In2Al2P3As (P3m1) was studied in TM, where its calculated widest gap in the density of states around E_F equals 1.517 eV and its calculated E_gap (HOMO-LUMO) equals 1.517 eV. GeSb2Te4 (R3m) was studied in vdW-DF3-opt1, where its calculated widest gap in the density of states around E_F equals 0.232 eV and its calculated E_gap (HOMO-LUMO) equals 0.232 eV. Within HSE, CsHPtF6 (C2) is found to have a calculated widest gap in the density of states around E_F of 4.502 eV and a calculated E_gap (HOMO-LUMO) of 4.502 eV. Substitutional cadmium on the lithium site (Cd_Li) in Li2H6PtO6 (P-3) (substituted fraction x = 1/6) was studied in rev-vdW-DF2, where its calculated widest gap in the density of states around E_F equals 2.096 eV and its calculated E_gap (HOMO-LUMO) equals 0.000 eV. Neutral antisite cadmium on the magnesium sublattice (Cd_Mg) (site 2 of 2) in MgCdHgS3 (Cm) (24-site supercell) was studied in HSE, where its calculated widest gap in the density of states around E_F equals 1.910 eV and its calculated E_gap (HOMO-LUMO) equals 1.910 eV. Within HSE, a neutral Se vacancy in BaIn2S2Se2 (Cccm) (28-atom cell) is found to have a calculated widest gap in the density of states around E_F of 1.675 eV and a calculated E_gap (HOMO-LUMO) of 1.675 eV. Within r²SCAN, neutral antisite gallium on the iodine sublattice (Ga_I) (next to 2 Ga, 3 K and 1 Na) in K2NaGaI4 (P2/m) (32-site supercell) is found to have a calculated widest gap in the density of states around E_F of 1.264 eV and a calculated E_gap (HOMO-LUMO) of 0.456 eV. Within HSE, NaLa2NbO6 (R3) is found to have a calculated widest gap in the density of states around E_F of 5.336 eV and a calculated E_gap (HOMO-LUMO) of 5.336 eV. Within HSE12s, substitutional cadmium on the zinc site (Cd_Zn) in a sheet of SnZnSSe (substituted fraction x = 1/9) is found to have a calculated widest gap in the density of states around E_F of 2.484 eV and a calculated E_gap (HOMO-LUMO) of 2.484 eV. Substitutional germanium on the phosphorus site (Ge_P) (site 3 of 4) in In3GaP4 (Pm) (substituted fraction x = 1/16) was studied in r²SCAN, where its calculated widest gap in the density of states around E_F equals 0.744 eV and its calculated E_gap (HOMO-LUMO) equals 0.000 eV. Measurements on In0.75Ga0.25P (P63mc) find a band gap of 1.6 eV (nanostructure, 10 K, photoluminescence assigned to band-to-band emission). Within optB88-vdW, Pb4S3Se (Pmmm) is found to have a calculated widest gap in the density of states around E_F of 0.483 eV and a calculated E_gap (HOMO-LUMO) of 0.483 eV. A neutral vacant gallium site (Va_Ga) (site 1 of 2) in Ga4Al3As7 (C2) (56-site supercell) was studied in HSE, where its calculated widest gap in the density of states around E_F equals 1.712 eV and its calculated E_gap (HOMO-LUMO) equals 0.000 eV.